DFT results

Q: What does HSE06@PBE give for the (110) surface of alpha-cristobalite SiO2 (P41212) (10.5 Å film)?
A: The computed electronic band gap is 4.45 eV.
In the lab, bulk SiO2 (α-quartz, P3121) shows a band gap of 8.9 eV.

Q: What does PBE give for the (11-20) face of rhombohedral ordered Hf0.25Zr0.25Ti0.5N (R-3m) (6.3 Å film)?
A: The computed electronic band gap is 0.00 eV.

Q: What does HSE06@PBE give for the (1 1 0) face of cubic aluminium antimonide (11.0 Å film)?
A: The computed electronic band gap is 1.14 eV.
In the lab, bulk AlSb (F-43m) shows a band gap of 1.63 eV (300 K).

Task: estimate the AM05 result for MgZnSe2 (P3m1).
Answer: computed electronic band gap 1.85 eV

Q: What does LDA give for the (110) surface of cristobalite-like GeSe2 (I-42d) (14.3 Å film)?
A: The computed electronic band gap is 1.31 eV.
In the lab, bulk GeSe2 (amorphous) shows an optical gap of 2.2 eV (optical absorption).

Task: estimate the HSE03 result for K5SrCaP3 (I-4m2).
Answer: computed electronic band gap 0.86 eV

Q: What does r²SCAN give for orthorhombic ordered Cs0.5Rb0.5BC7 (Imm2) (remark: doubtful)?
A: The computed electronic band gap is 0.55 eV.

Q: What does HSE06@PBE give for monoclinic HfPt2Se6 (C2/m)?
A: The computed electronic band gap is 0.55 eV.

Q: What does HSE06@PBE give for the (1 0 0) face of orthorhombic CdHgZnTe3 (Imm2) (6.7 Å film)?
A: The computed electronic band gap is 1.83 eV.

Task: estimate the AM05 result for the (1 1 0) face of cubic HfPdAl (F-43m) (4.3 Å film).
Answer: computed electronic band gap 0.00 eV

Task: estimate the HSE03 result for the (1 0 0) face of orthorhombic ordered Zr0.5Ti0.5O2 (Pmn21) (7.8 Å film).
Answer: computed electronic band gap 5.25 eV
Experimentally, bulk Zr0.5Ti0.5O2 (alloy, Pbcn) has a band gap of 3.65 eV (diffuse reflectance at room temperature).

Q: What does PBE0@PBE give for MgCdSTe (Pmm2)?
A: The computed electronic band gap is 2.63 eV.

Task: estimate the PBE0@PBE result for an atomically thin sheet of rhombohedral ordered InSe0.5S0.5 (R3m) (2 layers).
Answer: computed electronic band gap 2.50 eV

Task: estimate the PBE result for the (1 1 0) face of cubic indium mononitride (7.1 Å film).
Answer: computed electronic band gap 0.61 eV
Measurements on bulk InN (zincblende, F-43m) find a band gap of 0.61 eV (direct).

Q: What does PBEsol give for Ti3NbCN3 (Cm)?
A: The computed electronic band gap is 0.00 eV.

Task: estimate the HSEsol result for the (010) surface of Zn5S3SeTe (Imm2) (7.9 Å film).
Answer: computed electronic band gap 2.41 eV

Q: What does r²SCAN give for a thin (0001)-oriented layer of Zr3Al (about 10 Å thick)?
A: The computed electronic band gap is 0.00 eV.

Task: estimate the PBE0@PBE result for a sheet of TaIrS4 (Pmn21) (1 layer).
Answer: computed electronic band gap 1.97 eV

Q: What does HSE06+D3(BJ) give for the (100) surface of In2AlAs2Sb (Imm2) (4.4 Å film)?
A: The computed electronic band gap is 2.06 eV.

Q: What does HSE06@PBE give for HgTeWO6 (P-421m)?
A: The computed electronic band gap is 3.76 eV.

Task: estimate the PBE result for a thin (110)-oriented layer of Fe3Ni2 (about 8 Å thick ({321} on the underlying cubic axes), with Ru for the outermost Fe).
Answer: computed electronic band gap 0.00 eV

Q: What does PBE+D3(BJ) give for monoclinic ZrTiSnSe6 (Cm)?
A: The computed electronic band gap is 0.00 eV.

Q: What does HSEsol give for monoclinic Cu2GeS3 (Cc)?
A: The computed electronic band gap is 1.21 eV.
Experiment gives it a band gap of 1.59 eV (exciton photoluminescence).

Q: What does PBE+D3(BJ) give for an atomically thin sheet of 2H β-gallium monoselenide (1 layer)?
A: The computed electronic band gap is 2.05 eV.
Experimentally, GaSe (P63/mmc) has a band gap of 3.0 eV (film, doped, 2 layers, 77 K, scanning tunnelling spectroscopy).

Q: What does PBE0 give for the (11-20) surface of Ga4P2AsSb (R3m) (10.2 Å film)?
A: The computed electronic band gap is 1.90 eV.

Task: estimate the PBEsol result for the (1 0 0) face of tetragonal LaAuSb2 (P4/nmm) (8.8 Å film).
Answer: computed electronic band gap 0.00 eV
Experiment gives bulk LaAuSb2 (P4/nmm) a band gap of 0 eV (a metal, no gap).

Q: What does HSE06@PBE give for an atomically thin sheet of monoclinic SnPtS4 (P2/m) (1 layer)?
A: The computed electronic band gap is 2.07 eV.

Q: What does PBEsol give for the (0 0 1) face of monoclinic WMoC (P21/c) (12.1 Å film)?
A: The computed electronic band gap is 0.00 eV.

Q: What does HSE06 give for the (10-10) surface of wurtzite InP (P63mc) (10.8 Å film)?
A: The computed electronic band gap is 1.80 eV.
As measured, InP (P63mc) has a band gap of 1.42 eV (nanostructure, 300 K, photoluminescence).

Task: estimate the PBEsol result for the (0001) face of hexagonal Hg3Li (P63/mmc) (12.0 Å film).
Answer: computed electronic band gap 0.00 eV
When bulk Hg3Li (DO_19, P63/mmc) is measured, the band gap is 0 eV (a metal, no gap).

Q: What does HSE06 give for orthorhombic Li4CaPbTa4O14 (Cmmm)?
A: The computed electronic band gap is 3.45 eV.

Q: What does HSE06@PBE give for a sheet of orthorhombic GeS (Pnma) (1 layer)?
A: The computed electronic band gap is 2.39 eV.
In the lab, GeS (Pnma) shows a band gap of 1.6 eV (nanostructure, 60 layers, absorption edge).